Computed values

formula, symmetry, case, theory, remark, result, experiment
Hf4S5Te3, Pm, -, SCAN, doubtful: it includes the strain energy of another functional's geometry, formation energy -1.44 eV/atom, -
orthorhombic Nb₁₁Os, Immm, -, GFN1-xTB (tight binding), -, lowest optical phonon at the zone centre (negative if imaginary) 76.95 cm⁻¹, -
BaGeTeO6, P-6c2, -, DFT-LDA, -, theoretical band gap 3.11 eV, -
orthorhombic Ca₂PtAu, Amm2, -, hybrid DFT (HSE06), -, theoretical band gap 0.00 eV, -
V2Zn5Fe, C222, -, DFT (r2SCAN), doubtful: two programs disagree under PBEsol, magnetic moment 0.56 μB/atom, -
monoclinic SrCa₅P₃At₃, Cm, -, DFT (r2SCAN), -, lowest optical phonon at the zone centre (negative if imaginary) 47.80 cm⁻¹; mean electronic relative permittivity 5.675; long-wavelength refractive index (mean over directions) 2.382, -
cubic SrCaAuP, F4̄3m, -, WC, -, theoretical smallest direct gap 0.646 eV, -
Au3GaBi2, I4/mmm, -, DFT (PBEsol), -, formation energy 0.00 eV/atom, -
Mg2Cd2HgTe5, R3m, -1.2% biaxial strain in the (0001) plane, DFT (PBEsol), -, theoretical band gap 0.54 eV, -
LuAgO, P4/nmm, -, MACE-MPA-0 (machine-learned potential), -, volume 17.4 Å³/atom, -
tetragonal Ta₃ZrW₂, P4/mmm, [001] axis strained uniaxially by +3%, DFT (r2SCAN), -, lowest optical phonon at the zone centre (negative if imaginary) 58.35 cm⁻¹, -
InGaSe2, R3m, -, DFT (PBEsol), -, elastic Debye temperature 228.1 K, -
rhombohedral KAsTe₂, R3m, -, PET-OMAD-S (machine-learned potential), without LO-TO splitting, highest zone-center phonon 178 cm-1, -
trigonal V₂STe₃, P3̄m1, -, r2SCAN+rVV10, -, density of states within about 0.4 eV of the Fermi level 0.323 states/eV per atom; spin polarisation near the Fermi level 35.45 %; largest spin moment on one atom 1.186 μB, -
Ga2Al4Sb3As3, Pmm2, -, DFT (PBEsol), without LO-TO splitting, highest zone-center phonon 357 cm-1, -
tetragonal Si₄C₃Ge, I4̄2m, [110] axis strained uniaxially by +0.5%, vdW-DF3-opt2, -, volume 12.7 Å³/atom, -
orthorhombic PbGa₂S₂Se₂, Cccm, -, DFT (PBEsol), without LO-TO splitting, highest zone-center phonon 368 cm-1, -
monoclinic BaSr₂Cd₂O₅, C2/m, -, hybrid DFT (HSE06), without LO-TO splitting, highest zone-center phonon 436 cm-1, -
tetragonal MgHgTe₂, P4̄m2, +1% (001) biaxial strain, vdW-DF-cx, without LO-TO splitting, highest zone-center phonon 243 cm-1, -
rhombohedral Ti₄BN₃, R3̄m, -, DFT (r2SCAN), -, volume 9.9 Å³/atom, -
orthorhombic barium peroxide, Cmcm, [010] axis strained uniaxially by -3.6%, DFT (PBEsol), without LO-TO splitting, highest zone-center phonon 893 cm-1, "unstrained BaO2 (I4/mmm): highest zone-centre phonon = 843 cm⁻¹ (powder, Raman)"
monoclinic MgZnPb₂Br₈, C2/m, -, HSE06+D3(BJ), -, formation energy -1.29 eV/atom, -
trigonal Sn₂SSeTe₂, P3m1, -2% (0001) biaxial strain, HSE06+D3(BJ), -, volume 25.5 Å³/atom, -
trigonal TlMgRhI₆, P312, -, PBEsol+DMFT, -, largest lasting moment of a d shell in the paramagnet 0.000 μB; largest instantaneous moment of a d shell 1.120 μB, -
rhombohedral LiScSn₂O₆, R3, [0001] axis strained uniaxially by -2.4%, DFT (PBEsol), -, volume 11.3 Å³/atom, -
tetragonal Sc₂TiGaO, P4/mmm, -, DFT-LDA, -, density of states within about 0.2 eV of the Fermi level 0.779 states/eV per atom; largest spin moment on one atom 0.000 μB, -
LiCaCoH6, F-43m, -2% biaxial strain in the (110) plane, DFT (r2SCAN), -, density 2.480 g/cm³; mean distance to the nearest neighbour 1.700 Å; shortest distance from Ca to its first shell of neighbours 2.345 Å; longest distance from Ca to its first shell of neighbours 2.425 Å; strain normal to the (110) plane 1.513 %, -
rhombohedral Mg₂HgZn₂Te₅, R3m, -, r2SCAN+SOC, -, theoretical band gap 0.80 eV, -
rhombohedral MgLaCu₂, R3̄m, -, DFT (r2SCAN), -, "resistivity times mean free path, ρλ (along c) 24.16 10⁻¹⁶ Ω m²", -
monoclinic InGaY₄P₆, Cm, -, GW (G0W0 from r2SCAN), -, theoretical band gap 0.54 eV, -
LiZnPO4, I-4, +1% uniaxial strain along [100], DFT (r2SCAN), without LO-TO splitting, highest zone-center phonon 1026 cm-1, -
tetragonal HgAl₂Te₄, P4̄2m, -, DFT (PBEsol), -, volume 31.7 Å³/atom, -